| compound | space group | case | method | remark | result | expt. |
|---|---|---|---|---|---|---|
| YSc2InN4 | #166 | -3.6% uniaxial strain along [0001], other dimensions held | hybrid DFT (HSE06) | - | calculated band gap 1.72 eV | - |
| MgZn5O6 | #8 | - | SevenNet-l3i5 (machine-learned potential) | - | bulk modulus K 128 GPa | - |
| tetragonal CaTiO3 | - | +0.75% uniaxial strain along [100] | DFT (PBE) | - | cell parameter along the c axis 7.815 Å; volumetric mass density 3.926 g/cm^3; nearest-neighbor distance averaged over all atoms 2.057 Å; shortest Ti–neighbor distance in the first coordination shell 1.954 Å; distance from Ti to its farthest first-shell neighbor 1.972 Å; average lateral strain -0.175 % | unstrained CaTiO3 (perovskite, Pnma): density 4 g/cm³ (approximate); unstrained CaTiO3 (tetragonal I4/mcm): a = 5.498, c = 7.783 Å (high-temperature phase, above 1498 K transition) |
| wurtzite AlSb | P63mc | - | PET-OMAD-S (machine-learned potential) | without LO-TO splitting | maximum zone-center phonon frequency (no LO-TO splitting) 318 cm-1 | AlSb (F-43m): highest zone-centre phonon 319 cm⁻¹ (infrared reststrahlen reflectivity) |
| Na2PtH4 | #139 | +1.5% biaxial strain in the (100) plane | DFT (PBEsol) | - | volume 13.1 Å³/atom | unstrained Na2PtH4 (I4/mmm): volume 13.49 Å³/atom (diffraction) |
| HfZrO4 | P-4m2 | +2.4% uniaxial strain along [001] | DFT (PBEsol) | - | average lateral strain -0.247 % | - |
| Cu2InAlO4 | #164 | +0.8% biaxial strain in the (0001) plane | SevenNet-0+D3(BJ) (machine-learned potential) | - | energy difference ΔE with respect to the unstrained lattice 0.946 meV/atom; mean biaxial stress (tension positive) 1.577 GPa | - |
| WMoS2Se2 | #187 | - | PET-OMAD-S+D3(BJ) (machine-learned potential) | - | bulk modulus K 79 GPa | - |
| zinc-blende GaP | F-43m | - | GW (G0W0 from PBE) | - | calculated band gap 2.20 eV | band gap 2.26 eV (300 K) |
| Ge2MnSe4 | - | sheet | DFT (LDA) | - | density of states within about 0.2 eV of the Fermi energy 0.365 states/eV per atom; degree of spin polarisation around EF -66.94 %; maximum site-projected spin moment 2.608 μB | - |
| NbMoN2 | #164 | +2% biaxial strain in the (0001) plane, other dimensions held | r2SCAN+rVV10 | - | density of states within about 0.2 eV of the Fermi energy 0.414 states/eV per atom; average Fermi velocity 5.692 10⁵ m/s | - |
| Al3Ta3N8 | #174 | - | DFT (LDA) | - | effective mass of electrons 0.82 mₑ | - |